Computed values

WPd3 in I4/mmm, No. 139, at 5 GPa by DFT (PBEsol) (remark: without LO-TO splitting) -> top zone-centre optical mode 239 cm⁻¹
AuCu2Sn in I-4m2, No. 119 by PET-OMat-S (machine-learned potential) (remark: without LO-TO splitting) -> top zone-centre optical mode 156 cm⁻¹
defect chalcopyrite zinc gallium selenide by r2SCAN meta-GGA (remark: without LO-TO splitting) -> top zone-centre optical mode 254 cm⁻¹; vs experiment: highest zone-centre phonon = 259 cm⁻¹ (room-temperature Raman)
AuAlS2 in I-42d by PET-OMAD-S (machine-learned potential) (remark: without LO-TO splitting) -> top zone-centre optical mode 434 cm⁻¹
ordered Ga0.5In0.5S in R3m, No. 160 by PET-OMAD-S (machine-learned potential) (remark: without LO-TO splitting) -> top zone-centre optical mode 246 cm⁻¹
cubic BaFeO3 in Pm-3m by HISS (remark: without LO-TO splitting) -> top zone-centre optical mode 463 cm⁻¹
CaPtPb2O6 in Cmmm, No. 65, at 5 GPa by HSE06 hybrid DFT (remark: without LO-TO splitting) -> top zone-centre optical mode 686 cm⁻¹
Ta2Fe2Ir3Rh in Fmmm by DFT (PBEsol) (remark: without LO-TO splitting) -> top zone-centre optical mode 244 cm⁻¹
Al4PAs2Sb in R3m, No. 160 by MACE-MPA-0 (machine-learned potential) (remark: without LO-TO splitting) -> top zone-centre optical mode 424 cm⁻¹
CaZnP in C2/m, No. 12, +3% uniaxial strain along [010] by DFT (PBEsol) (remark: without LO-TO splitting) -> top zone-centre optical mode 285 cm⁻¹
zinc metasilicate in R3c, No. 161 by r²SCAN+D3(BJ) (remark: without LO-TO splitting) -> top zone-centre optical mode 854 cm⁻¹
Rb3Bi3Te2SSe3 in Cm, No. 8, on the lattice of K3Bi3Te2SSe3 by r2SCAN meta-GGA (remark: without LO-TO splitting) -> top zone-centre optical mode 208 cm⁻¹
WSi3C4 in Amm2, No. 38, -4.5% biaxial strain in the (001) plane, other dimensions held by GFN1-xTB (tight binding) (remark: without LO-TO splitting) -> top zone-centre optical mode 861 cm⁻¹
Zn3SbI3 in Pm by r²SCAN+D3(BJ)-ATM (remark: without LO-TO splitting) -> top zone-centre optical mode 249 cm⁻¹
Cd3HgSTe3 in R3m, No. 160 by Stillinger-Weber (force field) (remark: without LO-TO splitting) -> top zone-centre optical mode 334 cm⁻¹
WOF3 in Cmcm, No. 63, +0.8% biaxial strain in the (100) plane by r²SCAN+rVV10 (remark: without LO-TO splitting) -> top zone-centre optical mode 844 cm⁻¹